Experimentally, SiC (cubic, F-43m) has a smallest direct gap of 6.0 eV (300 K). Within DFT-r2SCAN, SiC [P-3m1, No. 164] is found to have a calculated minimum vertical gap between the valence and conduction bands of 3.09 eV. the (321) Zr4TiAgIn2 surface [I4/mcm, No. 140] was studied in DFT-r2SCAN, where its surface energy equals 1.54 J/m^2. Within DFT-PBEsol, Li6Sr2HgO6 [R-3] is found to have a magnetization M of 0.00 μB/atom. In experiments on Cu2ZnSiTe4 (stannite, I-42m), the band gap is 1.47 eV (300 K, direct). In experiments on Cu2ZnSiTe4 (tetragonal), the density is 5.795 g/cm³ (from X-ray cell). In experiments on Cu2ZnSiTe4 (tetragonal, I-42m), the band gap is 1.47 eV. Within DFT-HSE06, kesterite-type Cu2ZnSiTe4 is found to have a calculated minimum vertical gap between the valence and conduction bands of 1.55 eV, a calculated band gap with SOC of 1.20 eV, a ρ_calc of 5.63 g/cm³ and an energy above the lowest-energy combination of other phases of -11 meV per atom. Cu11ZnGa4 [Cm, No. 8] was studied in DFT-r2SCAN, where its magnetization M equals 0.00 μB/atom. Within DFT-r2SCAN, Pd5Bi [C2/m, No. 12] is found to have an average surface energy γ_avg of the Wulff particle of 1.21 J/m^2, an equilibrium morphology flatness of 1.02, a Wulff shape elongation of 1.02, a sphericity (Wulff construction) of 0.93 and a formation energy ΔEf for a 5 nm crystallite of -0.035 eV per atom. Within DFT-r2SCAN, Ca4Lu2O7 [P-1, No. 2] is found to have a volume per atom of 14.3 A^3/atom. BeGeN2 [Pmc2_1, No. 26] was studied in DFT-r2SCAN, where its shear elastic modulus equals 159 GPa and its tensile modulus equals 381 GPa. tetragonal TlF [P4/nmm, No. 129] was studied in DFT-r2SCAN, where its magnetization M equals 0.00 μB/atom. La2Ti3O9 [C2/m, No. 12] was studied in DFT-HSE06, where its calculated band gap with SOC equals 3.57 eV. BaSc2O4 [C2/c] was studied in DFT-r2SCAN, where its incompressibility equals 129 GPa. the (11-20) Mg5TeSe3S surface [P3m1, No. 156] was studied in DFT-r2SCAN, where its surface energy equals 0.72 J/m^2. GaCrO3 [R-3, No. 148] was studied in DFT-HSE06, where its largest atomic magnetic moment equals 2.44 Bohr magnetons, its magnetization equals 0.00 T and its ferromagnetic stabilization energy relative to the lowest competing magnetic order equals -40 meV per magnetic atom. Ti5Nb3N10 [Amm2, No. 38] was studied in DFT-r2SCAN, where its incompressibility equals 266 GPa. Experimentally, Ni2FeO2(BO3) (Pbam) has a volume of 9.38 Å³/atom (diffraction). Within r²SCAN+U, Ni2FeO2(BO3) [Pbam] is found to have a volume per atom of 9.4 A^3/atom. The (01-14) surface of CaMg2Zr3N6 [P-3m1] was studied in DFT-r2SCAN, where its surface energy equals 1.17 J/m^2. Within DD-r²SCANH with spin-orbit coupling, La3In5O12 [Ia-3d, No. 230] is found to have a bandgap difference (lowest direct − fundamental, DD-r2SCANH) of 0.00 eV. The (31-1) surface of VSbO5 [Cc] was studied in r²SCAN+U (remark: with the NH3 split), where its Ead of NH3 on a metal(loid) cation equals -2.51 eV. CuMg13HfTaMo4N20 [P21] was studied in DFT-r2SCAN, where its volume per atom equals 12.9 A^3/atom. Within DFT-HSE06, K2ThTi2O7 [Cmc2_1, No. 36] is found to have a calculated minimum vertical gap between the valence and conduction bands of 4.30 eV and a calculated band gap with SOC of 4.28 eV. Within DFT-r2SCAN, Ba23Sr6CuO30 [P1, No. 1] is found to have a shear elastic modulus of 34 GPa and a tensile modulus of 89 GPa. RuB [P6_3/mmc, No. 194] was studied in DFT-r2SCAN, where its volume per atom equals 10.1 A^3/atom. β-PbO was studied in vdW-DF3-opt2, where its magnetization M equals 0.00 μB/atom. Within DFT-r2SCAN, the (10-10) Cu19As2 surface [P-3, No. 147] is found to have a surface energy of 1.35 J/m^2.